1. K3Re2OBr10 in I4/mmm, -1% uniaxial strain along [001]: MACE-MPA-0 (machine-learned potential) energy relative to the unstrained structure 0.122 meV/atom, longitudinal stress in uniaxial tension (+) or compression (−) -0.114 GPa
2. rhombohedral InAlAs2 in R3m, at 8 GPa: LDA theoretical band gap E_g 0.88 eV
3. orthorhombic TaWAs2 in Pmm2, -1% [001] uniaxial strain: PBEsol electronic density of states near the Fermi level (within about 0.2 eV) 0.402 states/eV per atom, average electron speed at the Fermi level 4.535 10⁵ m/s, energy relative to the unstrained structure 1.048 meV/atom, longitudinal stress in uniaxial tension (+) or compression (−) -2.115 GPa
4. hexagonal AlB5N6 in P-62m, -1.5% [1-100] uniaxial strain: r2SCAN hole effective mass (harmonic mean over directions) 1.091 m_e
5. tetragonal CeLaTa2Te2 in P4mm: PBE volume per atom 29.5 Å3/atom
6. Ge2Bi2Te5 in Cm, -0.8% biaxial strain in the (001) plane: LDA energy relative to the unstrained structure 1.310 meV/atom, mean in-plane stress σ_∥ (positive = tensile) -0.846 GPa
7. trigonal MnFe2Ni9 in P-3m1, +3% equibiaxial strain in (0001): PET-OMat-S (machine-learned potential) volume per atom 11.6 Å3/atom
8. VMoN2 in R-3m: PBEsol theoretical band gap E_g 0.00 eV
9. orthorhombic CoCu3 in Cmmm, under biaxial strain of +3% in the (001) plane, other dimensions fixed: PBE total magnetic moment per atom 0.36 μB/atom
10. trigonal Sn2Si4CGe5 in P3m1: r2SCAN formation energy 0.30 eV/atom
11. zinc-blende indium monophosphide in F-43m, under biaxial strain of +2.4% in the (001) plane, other dimensions fixed: PBEsol energy relative to the unstrained structure 12.74 meV/atom, mean in-plane stress σ_∥ (positive = tensile) 3.178 GPa
12. trigonal Pb3S2Se in P-3m1: PBEsol (remark: without LO-TO splitting) top zone-centre optical mode 229 1/cm
13. rock-salt HfN in Fm-3m: MACE-MPA-0 (machine-learned potential) volume per atom 11.6 Å3/atom; vs measured: volume = 11.53 Å³/atom (diffraction)
14. GeSi3 in C2: SCAN (remark: doubtful: it includes the strain energy of another functional's geometry) formation energy 0.20 eV/atom
15. chalcopyrite AgAlSe2 in I-42d: PBE lattice parameter a 6.028 angstrom, cell length c 11.12 angstrom, ρ 4.811 g cm⁻³, mean nearest-neighbour distance 2.488 angstrom, distance from silver to the closest atom in its first coordination shell 2.676 angstrom, longest Ag–neighbour distance in the first coordination sphere 2.676 angstrom; vs measured: a = 5.968 Å, density = 5.07 g/cm³ (chalcopyrite, X-ray)
16. orthorhombic Re3Ir5 in Pmm2: PBEsol volume per atom 14.2 Å3/atom
17. RbCu4S3 in P4/mmm, +5.4% shear strain between [110] and [001]: LDA electronic density of states near the Fermi level (within about 0.2 eV) 0.504 states/eV per atom
18. trirutile lithium hexafluorotitanate: r2SCAN Voigt–Reuss–Hill shear modulus 32.95 GPa, E_Hill 82.91 GPa, C11 91.60 GPa, C12 53.55 GPa, C13 28.54 GPa
19. Fe3Co2Pt in P4/mmm, -2.25% biaxial strain in the (001) plane: PBEsol out-of-plane strain ε_⊥ for the (001) orientation 3.715 %
20. Hf2WC3 in I4/mmm: PBE formation energy -0.59 eV/atom
21. orthorhombic Ti2Cl3I3 in Amm2: PBE total magnetic moment per atom 0.00 μB/atom
22. monoclinic Ca3FeTa2O9 in C2: r2SCAN total magnetic moment per atom 0.27 μB/atom
23. monoclinic Ag2MnSnO4 in Pc: PBE+U maximum spin magnetic moment on a single atom 4.550 Bohr magnetons
24. L12 PtNi3 in Pm-3m, at 8 GPa: r2SCAN min. optical phonon freq. at Γ (imag. as negative) 163.6 1/cm
25. tetragonal YSc2GaN4 in P4/mmm, +0.75% equibiaxial strain in (001): PET-MAD-S 1.6 (machine-learned potential) energy relative to the unstrained structure 1.318 meV/atom, mean in-plane stress σ_∥ (positive = tensile) 2.314 GPa
26. rhombohedral AgHF2 (silver hydrogen difluoride) in R-3m, same cell size and shape as NaHF2: HSE06@PBE theoretical lowest direct band-gap energy E_dir 3.285 eV
27. ZnAl2Se4 (zinc aluminum selenide), 2D sheet, same cell size and shape as ZnAl2S4: PBEsol ionization potential (IP) 4.18 eV
28. titanium(IV) oxide-II, -2% equibiaxial strain in (100): PET-MAD-S 1.6 (machine-learned potential) volume per atom 10.0 Å3/atom; vs measured: unstrained TiO2 (P42/mnm): volume = 10.40 Å³/atom (diffraction)
29. monoclinic TaNbO4 in P2_1/c: r2SCAN formation energy -2.83 eV/atom
30. tetragonal Li4WO4 in I4/m: CHGNet 0.3.0 (machine-learned potential) compression modulus 44 GPa
31. MnBi2S4, 2D sheet: HSE06 maximum spin magnetic moment on a single atom 4.507 Bohr magnetons
32. TaNbRu6 in P4/mmm, -0.75% uniaxial strain along [100]: SCAN theoretical band gap E_g 0.00 eV